triclinic Cd2SiGePSbAs2 (P1) by LDA (remark: doubtful: it includes the strain energy of another functional's geometry) → enthalpy of formation 0.0 eV per atom
Mg2Ni3As (R-3m) by HSE06 (remark: without LO-TO splitting) → highest optical phonon frequency at Γ 354 1/cm
Rb2InScS4 (P2/m), on the lattice of Rb2YScS4 by DD-RSH-CAM+SOC → calculated bandgap 3.0 eV
trigonal TiMo3S4Te4 (P3m1), -1% [11-20] uniaxial strain by HSE06+D3(BJ) → calculated bandgap 0.0 eV
Ba2FeSbO6 (Fm-3m) by r²SCAN-L (remark: not the ground state) → maximum local spin moment 3.966 μ_B
monoclinic Ga3In2As4Sb (Cm) by r²SCAN → electron effective mass 0.02 m₀
monoclinic MgHg2S3 (Cc), +1.2% [010] uniaxial strain by HSE06 → calculated smallest direct gap 1.580 eV, strain-induced change in total energy 0.588 meV per atom, uniaxial stress (tension positive) 0.636 GPa
trigonal Rh2Ga2Ge (P-3m1) by HSE06 → lowest ω_opt(Γ) (< 0 if imaginary) 122.5 1/cm
NbPd2 (C2/m) by r²SCAN → density of states within about 0.4 eV of the Fermi energy 0.606 states/eV per atom, Γ-point frequency of the computational cell's topmost phonon branch 224.0 1/cm
tetragonal Hf2MoPd (P4/mmm) by HSE06 → lowest ω_opt(Γ) (< 0 if imaginary) 66.74 1/cm
TaNb2Mo2Rh (I4mm), at 12 GPa by r²SCAN+SOC → density of states within about 0.4 eV of the Fermi energy 0.617 states/eV per atom
tetragonal RuPt (P4/mmm) by PBEsol+DMFT → long-time d-shell moment in the paramagnet (maximum over sites) 0.242 μ_B, maximum instantaneous local moment of a d shell 1.619 μ_B, quasiparticle mass renormalization 1.196
ε-Au3In, external pressure of 3 GPa by PET-OMAD-S (machine-learned potential) → volume per atom 17 A^3/atom [measured: Au3In (Pmmn) at ambient pressure: volume = 17.98 Å³/atom (diffraction)]
HfSb2 (P4/nmm) by r²SCAN (remark: without LO-TO splitting) → highest optical phonon frequency at Γ 198 1/cm
monoclinic SrLa2TiO6 (C2/m) by PBEsol → lowest ω_opt(Γ) (< 0 if imaginary) -51.67 1/cm, mean clamped-ion dielectric constant 5.149, direction-averaged n(0) 2.269
tetragonal Mg2CdZnSe4 (I-42m) by LC-ωPBE → volume per atom 25 A^3/atom
tetragonal Mg2PbSiSb4 (I-4), +1.6% equibiaxial strain in (001), other strain components zero by HSE06 → calculated bandgap 0.7 eV
cubic ordered Mg0.75Zn0.25O (Pm-3m), +2% biaxial strain parallel to (001) by N12 → calculated bandgap 2.6 eV
monoclinic elemental chlorine (P21/c), external pressure of 4.5 GPa by HSE06+D3 → calculated smallest direct gap 4.016 eV
orthorhombic ordered PbS0.75Se0.25 (Pmmm) by r²SCAN (remark: doubtful) → electron effective mass 0.18 m₀
tetragonal Cu2ZnPbSe4 (I-4), external pressure of 2 GPa by PET-OMat-S (machine-learned potential) → volume per atom 24 A^3/atom
tetragonal ScZrIn (I4mm) by HSE06 → volume per atom 23 A^3/atom
tetragonal Gd3ZrO (P-4m2), -1.5% [001] uniaxial strain by r²SCAN (remark: doubtful: the cells may be in different spin or electronic states, so their differences needn't come from the stated change) → density of states within about 0.4 eV of the Fermi energy 0.920 states/eV per atom, maximum local spin moment 7.138 μ_B, strain-induced change in total energy 12.21 meV per atom, uniaxial stress (tension positive) -0.661 GPa
tetragonal Cs4TeHI (I4mm) by rev-vdW-DF2 → enthalpy of formation -1.1 eV per atom
rhombohedral CrB3 (R-3m) by optB88-vdW → enthalpy of formation -0.3 eV per atom
CaAu2Al (R-3m) by r²SCAN → enthalpy of formation -0.7 eV per atom
tetragonal Mg4ScAg (P4/mmm) by PET-MAD-S 1.6 (machine-learned potential) → B_0 48 GPa
cubic TaRu2Ge (Fm-3m) by PBEsol+DMFT → long-time d-shell moment in the paramagnet (maximum over sites) 0.227 μ_B, maximum instantaneous local moment of a d shell 1.476 μ_B, quasiparticle mass renormalization 1.234
tetragonal PtAl4 (I4/mmm) by HSE06 (remark: doubtful: it includes the strain energy of another functional's geometry) → enthalpy of formation -0.4 eV per atom
WTi3SSe7 (P3m1) by r²SCAN+D3(BJ)-ATM+SOC → calculated bandgap 0.0 eV
LaYMn2Ru2P4 (C222) by MACE-MPA-0 (machine-learned potential) (remark: without LO-TO splitting) → highest optical phonon frequency at Γ 334 1/cm
tetragonal IrRhPt10 (I4/mmm), -1.5% biaxial strain parallel to (001) by PET-OMAD-S (machine-learned potential) → volume per atom 15 A^3/atom